formula & symmetry & system & functional & remark & result & measured \\
\hline
AgIn$_3$Sb$_2$Te$_2$ & P$\bar{4}$m2, tetragonal & - & N12 & - & formation enthalpy -0.13 eV per atom & - \\
C40 chromium disilicide & P6$_2$22, hexagonal & - & HSE03 & - & calculated largest eigenvalue gap in the neighborhood of the Fermi level 1.166 eV; calculated energy gap between occupied and unoccupied states 1.166 eV & band gap = 0.35 eV \\
Mg4PdAg2Sn & R-3m & - & hybrid DFT (HSE06) & - & density of states within about 0.4 eV of the Fermi energy 0.235 states/eV per atom & - \\
beta-mercury sulfide & - & substitutional Ge impurity at the Hg site (Ge$_{\mathrm{Hg}}$), sublattice concentration 1/16 & DFT (r2SCAN) & - & substitution energy E$_{sub}$ 0.72 eV & - \\
BaCaRu2O8 & P-1 & Cl substituting for O (4-fold site), 1 in 24 & hybrid DFT (HSE06) & - & lattice parameter along the a axis 5.450 Å; lattice constant c 22.70 Å; average distance from the dopant site to its nearest neighbor 2.237 Å; volume change per atom 2.798 % & - \\
ScIn2N3 & Immm & (010) surface, 7.0 Å film & hybrid DFT (HSE06) & - & calculated band gap E$_g$ 1.48 eV & - \\
Sn$_4$SbAs$_2$ & I$\bar{4}$2m, tetragonal & (101) facet, 15.7 Å slab & HSE12s & - & density of states within about 0.2 eV of the Fermi energy 0.319 states/eV per atom & - \\
Cu$_4$SnSiS$_6$ & Cm, monoclinic & - & hybrid DFT (HSE06) & - & excess enthalpy over a mechanical mixture of Imm2 Cu$_2$SiS$_3$ and Imm2 Cu$_2$SnS$_3$ 1.974 meV atom⁻¹ & - \\
Be$_2$Zr & Cmmm, orthorhombic & - & optB86b-vdW & - & density of states within about 0.4 eV of the Fermi energy 0.724 states/eV per atom & - \\
TiV2Mo & Fm-3m & - & PET-MAD-S 1.6 (machine-learned potential) & - & bulk modulus K 154 GPa & - \\
RhAl$_5$ & I4/mcm, tetragonal & neutral Al vacancy (V$_{\mathrm{Al}}$) (2-fold site), 48-atom simulation cell, Al-rich chemical potentials & hybrid DFT (HSE06) & doubtful: it includes the strain energy of another functional's geometry & defect formation energy 1.90 eV & - \\
Cs$_2$PoCl$_2$Br$_4$ & I4/mmm, tetragonal & substitutional Sb impurity at the Po site (Sb$_{\mathrm{Po}}$), sublattice concentration 1/4 & hybrid DFT (HSE06) & - & calculated largest eigenvalue gap in the neighborhood of the Fermi level 1.657 eV; calculated energy gap between occupied and unoccupied states 0.852 eV; cell spin magnetic moment 1 μB; largest single-site spin moment (m$_{max}$) 0.186 μB & - \\
MnSi2 & I4/mmm & - & DFT (PBEsol) & - & average volume per atom 11.5 Å^3/atom & - \\
Ba$_4$Te$_3$Se & Im$\bar{3}$m, cubic & - & DFT (r2SCAN) & doubtful: the cell and its end members may not have kept one structure & excess enthalpy over a mechanical mixture of Pm$\bar{3}$m BaTe and Pm$\bar{3}$m BaSe 24.79 meV atom⁻¹ & - \\
InGa$_2$Al$_3$As$_6$ & R3, rhombohedral & - & DFT-LDA & - & calculated largest eigenvalue gap in the neighborhood of the Fermi level 0.780 eV; calculated energy gap between occupied and unoccupied states 0.780 eV & - \\
Li$_3$PSSe$_3$ & Cm, monoclinic & - & hybrid DFT (HSE06) & - & average volume per atom 22.0 Å^3/atom & - \\
Pd2InGa & P63/mmc & - & PET-OMAD-S (machine-learned potential) & - & bulk modulus K 127 GPa & - \\
Mg$_2$SnSiAs$_4$ & I$\bar{4}$, tetragonal & (100) facet, 9.0 Å slab & hybrid DFT (HSE06) & - & γ$_{surf}$ 0.84 J/m^2 & - \\
FeSi2 & P4/mmm & (101) surface, 11.9 Å film & DFT (PBEsol) & - & density of states within about 0.2 eV of the Fermi energy 0.371 states/eV per atom & - \\
Ta2O5 & Pmmn & - & hybrid DFT (HSE06) & - & calculated largest eigenvalue gap in the neighborhood of the Fermi level 3.876 eV; calculated energy gap between occupied and unoccupied states 3.876 eV & Ta2O5 (phase not stated): band gap = 3.9 eV \\
Hf$_2$Zn$_2$Ga & Cmmm, orthorhombic & (110) facet, 12.0 Å slab & DFT (r2SCAN) & - & work function Φ 3.78 eV & - \\
α-SrSiO3 & C2/c & Ag substituting for Sr (site 2 of 2), 1 in 6 & DFT (r2SCAN) & - & calculated largest eigenvalue gap in the neighborhood of the Fermi level 3.776 eV; calculated energy gap between occupied and unoccupied states 0.909 eV & - \\
Rb$_2$NaRhBr$_6$ & - & (10$\bar{1}$0)-cut slab, ~13 Å thick, indexed on the ordered crystal's axes, outermost Rb replaced by Cs & MGGAC & - & electron affinity (EA) 3.33 eV & - \\
Han purple (BaCuSi$_2$O$_6$) & I4/mmm, tetragonal & neutral Cu-on-Si antisite defect (Cu$_{\mathrm{Si}}$), supercell of 40 atoms & hybrid DFT (HSE06) & - & calculated energy gap between occupied and unoccupied states 1.495 eV; cell spin magnetic moment 3 μB; largest single-site spin moment (m$_{max}$) 0.781 μB & - \\
MgBe2Se3 & Cc & (010) surface, 5.8 Å film & hybrid DFT (HSE06) & - & calculated minimum direct band gap 3.407 eV & - \\
AlB2-type yttrium diboride & P6/mmm, hexagonal & - & hybrid DFT (HSE06) & - & density of states within about 0.4 eV of the Fermi energy 0.242 states/eV per atom & - \\
Pt$_4$Ag & R$\bar{3}$m, rhombohedral & (10$\bar{1}$1) facet, 4.8 Å slab & vdW-DF-C09 & - & density of states within about 0.2 eV of the Fermi energy 1.439 states/eV per atom & - \\
BaPd$_2$Sb$_2$ & P4/nmm, tetragonal & (100) facet, 9.4 Å slab & hybrid DFT (HSE06) & - & calculated band gap E$_g$ 0.00 eV & - \\
YFeF6 & C2/m & (100) surface, 5.2 Å film & DFT-LDA & doubtful: it includes the strain energy of another functional's geometry & γ$_{surf}$ 0.89 J/m^2 & - \\
L12 PtNi$_3$ & - & (311) facet, 4.3 Å slab & hybrid DFT (HSE06) & doubtful & work function Φ 4.56 eV & - \\
Ba$_2$Au$_2$SnAs & P$\bar{6}$m2, hexagonal & neutral As vacancy (V$_{\mathrm{As}}$), supercell size: 24 atoms, reference: pure elements & MS0 & doubtful: it includes the strain energy of another functional's geometry & defect formation energy 1.93 eV & - \\
Sn$_4$Si$_4$C$_3$Ge$_5$ & P1, triclinic & substitutional Bi impurity at the Ge site (Bi$_{\mathrm{Ge}}$) (site 1 of 5), sublattice concentration 1/10 & DFT (PBEsol) & - & lattice parameter along the a axis 3.820 Å; lattice parameter b 8.647 Å; lattice constant c 10.15 Å; average distance from the dopant site to its 4 nearest neighbors 2.748 Å; volume change per atom 2.338 % & - \\